First-principles data

crystal	symmetry	case	expt.	method	remark	ω_max(Γ) [1/cm]
MgNi	P4/mmm	-	-	DFT (LDA)	without LO-TO splitting	302
Hf2Mo	Cmcm	+2% uniaxial strain along [010]	-	hybrid DFT (HSE06)	without LO-TO splitting	204
Ta2CrIr	P4/mmm	-3.6% biaxial strain in the (001) plane, other dimensions held	-	DFT-PBEsol	without LO-TO splitting	302
zircon-type scandium vanadate	I4_1/amd	-	highest zone-centre phonon = 914.2 cm⁻¹ (powder, Raman)	DFT-PBEsol	without LO-TO splitting	923
TiMnCoSn	F-43m	+3% biaxial strain in the (001) plane	-	DFT-PBEsol	without LO-TO splitting	263
ScBiSb2Te6	R3m	-	-	r²SCAN+rVV10	without LO-TO splitting	233
BaCaH2O2At2	Cm	-	-	hybrid DFT (HSE06)	without LO-TO splitting	3817
PtNb2S4Se2	C2/m	-	-	rVV10	without LO-TO splitting	358
ZnGePAs	R3m	at 2 GPa	-	DFT (r2SCAN)	without LO-TO splitting	390
Ag3TiF7	R3m	-2% uniaxial strain along [11-20]	-	DFT (r2SCAN)	without LO-TO splitting	549
Ga3AlPAs3	P3m1	-1% biaxial strain in the (0001) plane	-	DFT (r2SCAN)	without LO-TO splitting	388
h-boron nitride	P6_3/mmc	+1.2% shear strain between [11-20] and [0001]	unstrained BN (hexagonal, AA' stacking, P63/mmc): highest zone-centre phonon = 1367 cm⁻¹ (infrared spectroscopy)	GFN1-xTB (tight binding)	doubtful: differences from other cells or methods may come from unequal k-meshes, smearings or other settings; without LO-TO splitting	1255